Computed values

According to r2SCAN+U, BeGeF6 in R-3 has a density of 4.15 g/cm³.
According to HSE06, Cd(N3)2 in R-3m has a computed least direct gap of 4.41 eV.
At the a learned potential, Reuss's bound at 300 K, on a structure that the potential relaxed and DFT didn't level, cubic BaOs$_4$Bi$_{12}$ in Im$\bar{3}$ shows a Reuss bulk modulus at 300 K by a learned potential of 82.3 GPa.
According to r²SCAN, 1T-SnSe2 in P-3m1 has a ratio of the best axis's power factor to that of a mix of grains, with electrons of 1.29.
According to r²SCAN, monoclinic arsenic dioxide (AsO$_2$) in C2/c has a net moment of 0.00 μB per atom.
According to r2SCAN+rVV10, for the best-conducting or the mean polarisation, trigonal NaCu$_4$S$_4$ in P$\bar{3}$m1 has an energy of the lowest plasmon for the best-conducting or the mean polarisation of 1.52 eV.
According to r2SCAN+rVV10, K2PdC2 in P-3m1 has a net moment of 0.00 μB per atom.
According to G0W0 from r2SCAN, trigonal lithium barium phosphate (LiBaPO$_4$) in P31c (start: r²SCAN) has a least direct gap by G0W0 from r2SCAN of 7.52 eV and an excess of the least direct gap over the band gap by G0W0 from r2SCAN of 0.00 eV.
According to r²SCAN, rhombohedral silver chromium disulfide (AgCrS$_2$) in R3m has a mean electron mass of 0.71 electron masses.
According to rev-vdW-DF2, ScGeS3 in R-3 has a net moment of 0.00 μB per atom.
According to r²SCAN, tetragonal Pd$_6$SnTe$_2$ in I4mm has an energy of formation of -0.43 eV per atom.
At the HSE06 level, orthorhombic LuBeF$_5$ in Pnma shows a computed band gap of 9.71 eV.
According to r²SCAN, LiYRuRh3 in P63mc has a net moment of 0.17 μB per atom.
According to r²SCAN, rhombohedral Cs$_2$Ta$_3$ReO$_{12}$ in R3m has an electronic permittivity by r2SCAN of 4.72.
According to r2SCAN+rVV10, rhombohedral Ba$_2$ZnTeO$_6$ in R$\bar{3}$m has a hole mass in the heaviest direction of 2.90 mₑ, a holes' distance to the next band at their edge of 0.39 eV, a least vertical distance from the electrons' band to the next, near its edge of 1.66 eV, a holes' least distance to the next band, among the states near their edge of 0.00 eV, a distance from the electrons' edge to the other spin's of 0.00 eV and a distance from the holes' edge to the other spin's of 0.00 eV.
At the r²SCAN level, orthorhombic ordered Hf$_{0.5}$Zr$_{0.5}$ in Pnma shows a bulk modulus of 102 GPa, a shear modulus of 50 GPa and a Young's modulus of 130 GPa.
At the HSE06 level, BaPbSn2O6 in R3 shows a computed least direct gap of 4.07 eV, a density of 6.79 g/cm³ and an energy above competing phases of 55 meV/atom.
At the HSE06 level, orthorhombic Ag$_3$P$_{16}$I$_3$ in Pmn2$_1$ shows a computed least direct gap of 1.03 eV and a computed band gap with spin-orbit coupling of 1.03 eV.
At the r²SCAN level, rhombohedral Li$_2$In$_3$ in R$\bar{3}$m shows a width of the hyperbolic range of photon energy of 0.00 eV, a chroma C* of 1, a lightness L* of 90, a redness a* of -1, a yellowness b* of 1 and a least plasma energy over polarisations of 5.12 eV.
At the r2SCAN+rVV10 level, orthorhombic LaRuH$_4$ in Cmcm shows a spin polarisation of the current, negative for the minority spin of 0.0 %, a root-mean-square Fermi velocity of 4.40 10⁵ m/s, a lowest plasma frequency of any direction of 1.11 eV, a resistivity times mean free path of 24.7 10⁻¹⁶ Ω m², a resistivity times mean free path, along the best axis of 10.7 10⁻¹⁶ Ω m² and a resistivity times mean free path, along the worst axis of 105.6 10⁻¹⁶ Ω m².
In experiments on CaZn2N2 (P-3m1), the band gap is 1.98 eV (trigonal, isostructural to CaMg2N2, ceramic, 10 K, photoluminescence). At the DD-RSH-CAM with spin-orbit coupling level, trigonal CaZn$_2$N$_2$ in P$\bar{3}$m1 shows a computed band gap of 2.06 eV.
According to r2SCAN+rVV10, rhombohedral PdPt$_2$S$_6$ in R$\bar{3}$m has an energy of formation of -0.37 eV per atom.
Experiment gives Sb2SeS2 (alloy, Pnma) a band gap of 1.42 eV (film, optical transmission). According to HSE06, Sb2SeS2 in R3m has a computed band gap of 0.66 eV.
At the r2SCAN+rVV10 level, Cd2ZnTe3 in Cmc21 shows a computed band gap of 1.40 eV.
According to DD-r2SCANH with spin-orbit coupling, tetragonal ordered Ba$_{0.25}$Sr$_{0.75}$HI in P4mm has an excess of the least direct gap over the band gap by DD-r2SCANH of 0.00 eV.
According to r2SCAN+rVV10, CaBe2Cl6 in C2/c has an energy of formation of -2.03 eV per atom.
According to HSE06, tetragonal magnesium orthotitanate (Mg$_2$TiO$_4$) in P4$_1$22 has a computed band gap of 5.24 eV.
According to r²SCAN, rhombohedral dititanium oxide (Ti$_2$O) in R$\bar{3}$m has a net moment of 0.00 μB per atom.
According to r²SCAN, trigonal Cs$_2$LaAcO$_4$ in P$\bar{3}$m1 has a density of 6.57 g/cm³, an energy above competing phases of 7 meV/atom and a cohesive energy of 5.28 eV/atom.
At the derived from HSE06 and from r2SCAN's bands fitted to HSE06's (with spin-orbit coupling) level, orthorhombic ordered Hg$_{0.2}$Zn$_{0.8}$Te in Imm2 (temperature: 300, bands: hse06, carriers: electrons, doping: 19) shows a computed band gap with spin-orbit coupling of 1.40 eV.
According to r²SCAN, MgTiTeO6 in P312 has a volume of 11.2 Å³ per atom.
At the r2SCAN+rVV10 level, tetragonal ZrMoO$_2$(PO$_4$)$_2$ in P4/n shows a volume of 11.8 Å³ per atom.